With LDA, we obtain for rhombohedral ordered Mg₀.₅Zn₀.₅Se [R3m] ((101̄0)-plane biaxial strain: +2.4%) a hole conductivity effective mass (directional harmonic mean) of 0.314 m0.
Calculations on cubic NbAgCu₄ [F4̄3m] with LDA yield a formation enthalpy of 0.1 eV atom⁻¹.
With r²SCAN+D3(BJ), we obtain for monoclinic Si₂HCl₅ [P2₁/c] (under 1.5 GPa) a longest Cl–X distance (X = first-shell neighbor) of 2.045 Å and a ΔV/V of -12.17 %.
With LDA, we obtain for CH6BF4N3 [R3m] (at 2 GPa) an electron band mass of 2.29 m0.
In the lab, Sr2Ti2Sb2OF2 (I4/mmm) shows a = 4.109 Å. With r2SCAN, we obtain for Sr2Ti2Sb2OF2 [I4/mmm] a lattice parameter along the a axis of 4.099 Å, a c of 21.07 Å, a theoretical density of 5.335 g/cm³ and a mean nearest-neighbour distance of 2.424 Å.
With PBEsol, we obtain for Ti3NbC2N2 [R3m] (-1.5% uniaxial strain along [11-20]) a near-Fermi-level density of states (DOS, window half-width ≈ 0.2 eV) of 0.356 states/eV per atom, an elastic strain energy of 3.263 meV atom⁻¹ and a σ (uniaxial, tension positive) of -7.103 GPa.
Calculations on orthorhombic CsLiFeS₂ [Cmme] (magnetic ordering: UUD) with PBEsol (remark: doubtful) yield a ΔE vs. the FM-start solution of 3.571 meV per Fe atom.
Calculations on orthorhombic In₂CuMnS₄ [Amm2] with PBEsol yield a near-Fermi-level density of states (DOS, window half-width ≈ 0.2 eV) of 0.351 states/eV per atom, a degree of spin polarisation around EF of -72.80 % and a max. atomic spin moment ms of 3.793 μ_B.
With HSE12s, we obtain for hexagonal InAs [P6₃/mmc] a near-Fermi-level density of states (DOS, window half-width ≈ 0.2 eV) of 0.293 states/eV per atom and a mean carrier speed at the Fermi energy of 8.453 10⁵ m/s.
Calculations on tetragonal ScMn₂In₄ [I4/mmm] with HISS yield an atomic volume of 22 Å³ per atom.
With HSE12, we obtain for monoclinic CoPd₄In₃ [P2/m] ((001)-plane biaxial strain: +0.8%) a near-Fermi-level density of states (DOS, window half-width ≈ 0.4 eV) of 0.248 states/eV per atom and a max. atomic spin moment ms of 2.002 μ_B.
Calculations on Co4NiCu [P-6] with EAM (force field) yield a compression modulus of 173 GPa.
With r2SCAN, we obtain for orthorhombic CoAu₃In₃Sn [Pmm2] (ferromagnetic (010) planes stacked antiferromagnetically) (remark: doubtful: it includes the strain energy of another functional's geometry) an E − E(FM start) of 60.50 meV per Co atom.
Calculations on cubic CsAsCl₆ [F4̄3m] with RS-DDH yield a calculated Eg^dir of 4.579 eV.
Calculations on Y4Pb3Si5 [C2] with r2SCAN yield a near-Fermi-level density of states (DOS, window half-width ≈ 0.4 eV) of 0.409 states/eV per atom.
Calculations on tetragonal CClN [I4mm] (under 3 GPa) with HSE06+D3 yield a ΔV/V of -22.96 %.